orthorhombic PbTe2 (space group No. 58), (0 1 0)-oriented surface, slab thickness = 11.8 Å / DFT-HSE06 / valence band maximum below the vacuum level: 4.39 eV
trigonal Zr2YN3 (space group No. 164) / DFT-r2SCAN / cell volume per atom: 12.8 Å3/atom
monoclinic Zr3Hf2S7Se3 (space group No. 8), ultrathin sheet, 1-layer / HSE06+D3 / electron affinity (EA): 4.97 eV
tetragonal TlCs2Cl5 (space group No. 107) / DFT-HSE06 / cell volume per atom: 38.6 Å3/atom [lab value: TlCs2Cl5 (Pnma): volume 32.49 Å³/atom (diffraction)]
cubic SnNi7 (space group No. 225), neutral nickel antisite on the tin site, supercell size: 32 atoms, chemical potential limit: Sn-rich / OFR2 (remark: doubtful: it includes the strain energy of another functional's geometry) / E_f: 0.59 eV
CaZnO2 (space group Pnma), neutral O vacancy (6-fold site), 32-atom cell / DFT-r2SCAN / maximum host-atom displacement Δr_max: 0.629 Å
NbPdZn2, (110) film, about 8 Å thick (on the ordered crystal's own axes) / DFT-HSE06 / computed Eg: 0.00 eV
trigonal Au2Ca2PSb (space group No. 156), neutral calcium monovacancy (site 1 of 2), 24-atom supercell, referenced to the pure elements / DFT-r2SCAN (remark: doubtful) / E_f: 3.25 eV